{"formula": "PbZnS2", "sg": "Pmn21", "xc": "DFT (r2SCAN)", "volume [Å³ per atom]": 25.3}
{"formula": "orthorhombic AsBa4Br2Cl3", "sg": "Imm2, No. 44", "xc": "PET-OMat-S (machine-learned potential)", "volume [Å³ per atom]": 39.6}
{"formula": "cubic O6Ra2SeZn", "sg": "Fm-3m, No. 225", "xc": "hybrid DFT (HSE06)", "volume [Å³ per atom]": 13.3}
{"formula": "Mg2NiCu3", "sg": "R-3m", "xc": "DFT-PBEsol", "volume [Å³ per atom]": 13.6}
{"formula": "hexagonal Al2Sc", "sg": "P6/mmm, No. 191", "xc": "r²SCAN-L", "volume [Å³ per atom]": 17.9}
{"formula": "YLu3S8", "sg": "P1", "xc": "DFT-PBEsol", "volume [Å³ per atom]": 21.2}
{"formula": "ZnSc3Ru2", "sg": "P4/mmm", "xc": "vdW-DF2", "volume [Å³ per atom]": 18.4}
{"formula": "monoclinic Bi2O4Sr", "sg": "C2/m, No. 12", "case": "+1% uniaxial strain along [001]", "xc": "r²SCAN+rVV10", "volume [Å³ per atom]": 17.9}
{"formula": "TaNO", "sg": "C2/m", "case": "-1.2% biaxial strain in the (100) plane", "xc": "r²SCAN+SOC", "volume [Å³ per atom]": 13.3, "observed": "unstrained TaNO (C2/m): volume = 13.51 Å³/atom (diffraction)"}
{"formula": "tetragonal Ca2OSc2Si2", "sg": "I4/mmm, No. 139", "xc": "DFT-PBEsol", "volume [Å³ per atom]": 20.0}
{"formula": "CsNbCl6", "sg": "R-3", "case": "at 6 GPa", "xc": "r²SCAN-L", "volume [Å³ per atom]": 23.3}
{"formula": "cubic Cl6SiTl2", "sg": "Fm-3m, No. 225", "xc": "DFT (r2SCAN)", "volume [Å³ per atom]": 25.5}
{"formula": "rhombohedral Cu6S3Se", "sg": "R3, No. 146", "xc": "DFT-PBEsol", "volume [Å³ per atom]": 14.9}
{"formula": "rhombohedral sodium hydrogen selenide", "sg": "R-3m, No. 166", "xc": "DFT (LDA)", "volume [Å³ per atom]": 17.5}
{"formula": "tetragonal AlAs4NSb4", "sg": "I-4, No. 82", "case": "-1% uniaxial strain along [110]", "xc": "DFT (r2SCAN)", "volume [Å³ per atom]": 24.8}
{"formula": "GaAlNSb", "sg": "Pmc21", "xc": "DFT (r2SCAN)", "volume [Å³ per atom]": 18.3}
{"formula": "rhombohedral AuLaSTe", "sg": "R-3m, No. 166", "xc": "r²SCAN+D3(BJ)", "volume [Å³ per atom]": 28.2}
{"formula": "hexagonal Te4W3", "sg": "P63/m, No. 176", "case": "+1.5% uniaxial strain along [1-100]", "xc": "DFT (r2SCAN)", "volume [Å³ per atom]": 24.7}
{"formula": "orthorhombic Ag2In", "sg": "Pmmn, No. 59", "xc": "DFT-PBEsol", "volume [Å³ per atom]": 18.5}
{"formula": "orthorhombic NiPd2Sc6Zn3", "sg": "Cmmm, No. 65", "xc": "HSEsol", "volume [Å³ per atom]": 17.5}
{"formula": "Y2AgAuTe", "sg": "P-6m2", "case": "at 1.5 GPa", "xc": "DFT-PBEsol", "volume [Å³ per atom]": 25.1}
{"formula": "rhombohedral F6LuRh", "sg": "R-3, No. 148", "xc": "rev-vdW-DF2", "volume [Å³ per atom]": 13.7}
{"formula": "cubic OPb3Sn", "sg": "Pm-3m, No. 221", "xc": "DFT-PBEsol", "volume [Å³ per atom]": 25.0}
{"formula": "Lu2TaNbO8", "sg": "P2", "xc": "r²SCAN+D3(BJ)", "volume [Å³ per atom]": 11.7}
{"formula": "hexagonal nickel carbodiimide", "sg": "P-6m2, No. 187", "xc": "AM05", "volume [Å³ per atom]": 9.0, "observed": "NiCN2 (P63/mmc): volume = 9.98 Å³/atom (293 K, diffraction)"}
{"formula": "monoclinic Au2Ga2SeTe3", "sg": "C2, No. 5", "case": "-1.2% biaxial strain in the (001) plane", "xc": "SevenNet-l3i5 (machine-learned potential)", "volume [Å³ per atom]": 29.9}
{"formula": "rhombohedral barium hexafluoroplumbate", "sg": "R-3, No. 148", "xc": "DFT-PBEsol", "volume [Å³ per atom]": 15.0, "observed": "BaPbF6 (R-3m): volume = 15.08 Å³/atom (diffraction)"}
{"formula": "chalcopyrite zinc tin antimonide", "case": "+1.5% biaxial strain in the (110) plane", "xc": "DFT (r2SCAN)", "volume [Å³ per atom]": 32.2}
{"formula": "TaVN2", "sg": "Cmc21", "xc": "HSEsol", "volume [Å³ per atom]": 9.4}
{"formula": "trigonal Al3Ga2InN6", "sg": "P3m1, No. 156", "xc": "HISS+SOC", "volume [Å³ per atom]": 11.3}
{"formula": "trigonal As2B2GaN", "sg": "P3m1, No. 156", "xc": "DFT (LDA)", "volume [Å³ per atom]": 12.9}
{"formula": "Cs2YbCl4", "sg": "I4/mmm", "case": "-0.75% biaxial strain in the (001) plane", "xc": "DFT-PBEsol", "remark": "doubtful", "volume [Å³ per atom]": 33.3}